Simulation summary

DFT-PBE gives a (110)-oriented TiNbSi₄ surface in F222 (d_slab = 6.3 Å) an E_vac − E_F of 4.16 eV.
DFT (r2SCAN) predicts that a free-standing 2D crystal of bulk Janus 3R-MoSSe (4-layer slab) (remark: doubtful) has an E_vac − E_F of 5.95 eV.
DFT-PBEsol gives a (112̄0)-oriented AlB2-type niobium diboride surface (d_slab = 9.3 Å) an E_vac − E_F of 4.74 eV. Experiment gives NbB2 (P6/mmm) a work function of 4.07 eV (298 K).
optB86b-vdW gives a (001)-oriented MnAu₂ surface in I4/mmm (d_slab = 17.4 Å) an E_vac − E_F of 5.07 eV.
DFT-PBE gives the (110) surface of Nb in Im-3m (14.0 Å film) an E_vac − E_F of 4.52 eV. Experiment gives it a work function of 4.63 eV ((110) face).
AM05 predicts that a (111)-oriented L12-ordered Au₃Ag surface (d_slab = 7.0 Å) has an E_vac − E_F of 5.19 eV.
DFT-PBEsol predicts that a (010)-oriented Ta₂NbN₃ surface in Amm2 (d_slab = 8.8 Å) has an E_vac − E_F of 4.37 eV.
DFT-PBE gives the (11-20) surface of HfMoFe2Sb2 in R3m (4.2 Å film) (remark: doubtful) an E_vac − E_F of 4.15 eV.
DFT (r2SCAN) gives a (0001)-oriented alpha-rhombohedral boron surface (d_slab = 8.3 Å) an E_vac − E_F of 4.92 eV. Measurements on B (phase not stated) find a work function of 4.45 eV (relatively uncertain value, thermionic emission).
DFT-PBE predicts that a (100)-oriented MnSnGe surface in P4/nmm (d_slab = 8.6 Å) (remark: not the ground state) has an E_vac − E_F of 4.35 eV.
DFT-PBE gives the (111) surface of Co in Fm-3m (14.2 Å film) an E_vac − E_F of 4.99 eV. In the lab, Co (fcc, Fm-3m) shows a work function of 5 eV.
DFT-PBE predicts that a film with its surfaces parallel to the (010) planes of Ga₃Sn (approximately 8 Å thick, indexed in the ordered unit cell, with Pb on the outermost Sn sites) has an E_vac − E_F of 4.02 eV.
DFT-PBEsol gives a (010)-oriented osmium diselenide surface in Pnnm (d_slab = 8.9 Å) an E_vac − E_F of 4.90 eV.
DFT-PBE predicts that a (111)-oriented nickel surface (d_slab = 10.0 Å) has an E_vac − E_F of 5.06 eV. In experiments on it, the work function is 5.22 eV (fcc, single crystal, (111) face, thermionic emission).
DFT (LDA) predicts that a (100)-oriented TiPtSi₂ surface in Pmn2₁ (d_slab = 6.0 Å) has an E_vac − E_F of 4.68 eV.
rev-vdW-DF2 predicts that a free-standing 2D crystal of rhombohedral graphite (carbon) in R3̄m (1-layer slab) (remark: doubtful) has an E_vac − E_F of 4.40 eV. Experimentally, C (graphene, P63/mmc) has a work function of 4.5 eV (monolayer, UPS).
vdW-DF-C09 gives the (001) surface of MnP-type NiSi in Pnma (5.5 Å film) an E_vac − E_F of 4.21 eV. Experimentally, NiSi (Pnma) has a work function of 4.7 eV.
DFT-PBEsol gives the (11-20) surface of FeCo2 in P-3m1 (3.7 Å film) an E_vac − E_F of 4.32 eV.
DFT-PBEsol predicts that a (100)-oriented TiSiGe surface in C2/m (d_slab = 13.7 Å) has an E_vac − E_F of 4.26 eV.
DFT-PBEsol predicts that the (010) surface of CdCoF4 in Cmmm (13.9 Å film) has an E_vac − E_F of 5.43 eV.
rev-vdW-DF2 predicts that a (112̄0)-oriented MoSi₃C₄ surface in P3m1 (d_slab = 7.7 Å) has an E_vac − E_F of 4.94 eV.
DFT-PBE predicts that the (100) surface of rutile VO2 in P42/mnm (6.9 Å film) has an E_vac − E_F of 5.74 eV. Experimentally, VO2 (P21/c) has a work function of 4.81 eV.
DFT-PBE predicts that a free-standing 2D crystal of ordered Hf₀.₅Zr₀.₅STe (remark: doubtful) has an E_vac − E_F of 4.62 eV.
DFT-PBEsol predicts that a (100)-oriented NaGa₄ surface in I4/mmm (d_slab = 4.2 Å) has an E_vac − E_F of 3.67 eV.
DFT-PBE predicts that the (100) surface of Ta2AsP in Imm2 (8.4 Å film) has an E_vac − E_F of 4.74 eV.
DFT-PBEsol gives a (112̄0)-oriented delafossite PtCoO₂ surface (d_slab = 8.4 Å) an E_vac − E_F of 4.74 eV.
rSCAN predicts that a (110)-oriented calcium hexaboride surface in Pm3̄m (d_slab = 8.8 Å) has an E_vac − E_F of 5.23 eV. In the lab, CaB6 (Pm-3m) shows a work function of 2.86 eV (thermionic emission).
DFT-PBE predicts that a (110)-oriented VAl surface in P4/mmm (d_slab = 15.1 Å) has an E_vac − E_F of 4.28 eV.
DFT (LDA) predicts that the (001) surface of Mo in Im-3m (6.3 Å film) has an E_vac − E_F of 4.30 eV. Measurements on the (001) surface of Mo (Im-3m) find a work function of 4.4 eV (single crystal, (001) face).
DFT (r2SCAN) gives the (110) surface of SrB6 in Pm-3m (14.8 Å film) an E_vac − E_F of 4.88 eV. Measurements on SrB6 (Pm-3m) find a work function of 2.67 eV (thermionic emission).
DFT-PBEsol gives a neutral Hf vacancy in a sheet of HfTe2 (36-atom cell) an E_vac − E_F of 5.16 eV.
DFT-PBE gives a (001)-oriented chromium monosilicide surface in P2₁3 (d_slab = 11.4 Å) (remark: doubtful) an E_vac − E_F of 4.37 eV. Measurements on CrSi (P213) find a work function of 3.47 eV (298 K).